Simulation summary

Cs2AlH5 in P4/mmm was studied in AFQMC, where its energy of cohesion equals 2.426 eV per atom.
ZrOHI in R-3m (at 8 GPa) was studied in PET-OMAD-S+D3(BJ) (machine-learned potential), where its mean atomic volume equals 13.5 A^3/atom.
Within PET-OMAD-S (machine-learned potential), HgSbP in P3m1, trigonal (remark: without LO-TO splitting) is found to have a highest-frequency Γ mode without LO–TO splitting of 254 cm^-1.
Al$_{2}$SiSe in I$\bar{4}$2d, tetragonal was studied in r2SCAN, where its bulk modulus K equals 66 GPa.
Zn$_{2}$SnSiAs$_{4}$ in I$\bar{4}$, tetragonal was studied in r2SCAN+D3(BJ)-ATM, where its heat of formation equals -0.26 eV per atom.
Sn3GeSi2 in Imm2 was studied in PET-OMAD-S (machine-learned potential), where its Θ$_{D}$ (elastic) equals 250.4 K.
CoFePt2 in I-4m2 was studied in r2SCAN (remark: not the ground state), where its density equals 15.26 g/cm3, its mean distance to the closest neighbouring atom equals 2.623 Å, its a-axis lattice constant equals 3.710 Å, its lattice constant c equals 7.983 Å and its mean distance d$_{avg}$ of the 12 nearest atoms from the Co site equals 2.691 Å.
Ag2CdSiS4 in Pmn21 was studied in PET-OMAD-S (machine-learned potential) (remark: without LO-TO splitting), where its highest-frequency Γ mode without LO–TO splitting equals 512 cm^-1.
Within SCAN+rVV10, Te$_{2}$AsPI$_{2}$ in Pm, monoclinic is found to have a formation energy referenced to the P3m1 phases of TeAsI and TePI of -5.045 meV/atom.
RbScC2S6 in R-3 was studied in r2SCAN, where its frequency of the highest optical mode at Γ in the computed cell equals 897.8 cm^-1.
Within PBEsol+DMFT, Ti$_{2}$SSe$_{2}$Te in P3m1, trigonal is found to have a largest persistent d-electron local moment in the paramagnet of 0.100 Bohr magnetons, a max. d-shell μ$_{inst}$ of 1.528 Bohr magnetons and a QP mass enhancement of 1.133.
Y$_{2}$CuTe in R3m, rhombohedral (on the lattice of Y2PdTe) was studied in HSE12, where its density of electronic states g(E) within roughly 0.2 eV on either side of the Fermi level equals 0.598 states/eV per atom and its Fermi velocity averaged over the Fermi surface equals 3.589 10⁵ m/s.
GaBiSe$_{4}$ in Cmmm, orthorhombic was studied in LDA (remark: without LO-TO splitting), where its highest-frequency Γ mode without LO–TO splitting equals 193 cm^-1.
Within HSE06, Sr$_{2}$N$_{2}$Cl in C2/c, monoclinic (-1% biaxial strain in the (001) plane) is found to have a mean atomic volume of 19.7 A^3/atom.
Within r2SCAN, MgSnF$_{6}$ in P312, trigonal is found to have a min. optical phonon freq. at Γ (imag. as negative) of 132.1 cm^-1, a one-third of the trace of the high-frequency dielectric tensor of 2.109, a n$_{∞}$ (orientational average) of 1.452 and a refractive index difference n$_{e}$ − n$_{o}$ of 0.008.
Within BEEF-vdW, Pb$_{5}$S$_{2}$Se$_{3}$ in I4/mmm, tetragonal is found to have a reciprocal of the direction-averaged inverse hole effective mass of 0.170 mₑ.
InGaV$_{2}$O$_{8}$ in C2/m, monoclinic was studied in PET-OMAD-S (machine-learned potential), where its bulk modulus K equals 89 GPa.
Within HSE06, PtAg$_{5}$ in Cmmm, orthorhombic is found to have a min. optical phonon freq. at Γ (imag. as negative) of 94.52 cm^-1.
Within PET-MAD-S 1.6+D3(BJ) (machine-learned potential), ZrSn$_{5}$N$_{8}$ in R$\bar{3}$m, rhombohedral (remark: without LO-TO splitting) is found to have a highest-frequency Γ mode without LO–TO splitting of 777 cm^-1.
CsKAgSb in P21/m (-1.2% biaxial strain in the (001) plane) was studied in HSE06, where its theoretical bandgap equals 1.60 eV.
RbIrSe$_{2}$ in R$\bar{3}$m, rhombohedral was studied in PBEsol, where its bulk modulus K equals 63 GPa.
LaNiSb in F$\bar{4}$3m, cubic was studied in PET-OMat-S (machine-learned potential), where its polycrystalline P-wave velocity equals 4.271 km/s, its transverse acoustic velocity v$_{T}$ in polycrystalline form equals 2.294 km/s and its Θ$_{D}$ (elastic) equals 263.8 K.
Within HSE06, HgAl4As4Se in R3m is found to have a heat of formation of -0.57 eV per atom.
Cs$_{2}$MgI$_{2}$Cl$_{2}$ in I4/mmm, tetragonal (-2.25% uniaxial strain along [100]) was studied in PET-MAD-S 1.6 (machine-learned potential), where its mean atomic volume equals 36.9 A^3/atom.
TaWMoSi$_{6}$ in Fmm2, orthorhombic was studied in r2SCAN, where its mean atomic volume equals 13.7 A^3/atom.
In the lab, unstrained MgGeO3 (Pbca) shows an optical gap of 5.68 eV (polycrystal, 295 K, diffuse reflectance). MgGeO$_{3}$ ilmenite (-3% uniaxial strain along [0001], other dimensions held) was studied in PBEsol, where its theoretical bandgap equals 4.06 eV.
Within HSE06, Hf$_{2}$PtAu in Cmmm, orthorhombic (remark: doubtful: it includes the strain energy of another functional's geometry) is found to have a heat of formation of -0.72 eV per atom.
Nb$_{5}$Mo in Cmmm, orthorhombic was studied in HSE12+SOC, where its theoretical bandgap equals 0.00 eV.
Mg$_{2}$SeTe in P3m1, trigonal was studied in AFQMC, where its energy of cohesion equals 3.301 eV per atom.
Within HSE06, CoAuP in P4/nmm, tetragonal (remark: without LO-TO splitting) is found to have a highest-frequency Γ mode without LO–TO splitting of 390 cm^-1.
WO3 in P-421m (-2.25% biaxial strain in the (100) plane) was studied in HISS (remark: without LO-TO splitting), where its highest-frequency Γ mode without LO–TO splitting equals 1122 cm^-1.
Mn2RhIn in F-43m (on the lattice of Mn2CoIn) was studied in PBEsol+DMFT, where its largest persistent d-electron local moment in the paramagnet equals 3.701 Bohr magnetons and its max. d-shell μ$_{inst}$ equals 3.838 Bohr magnetons.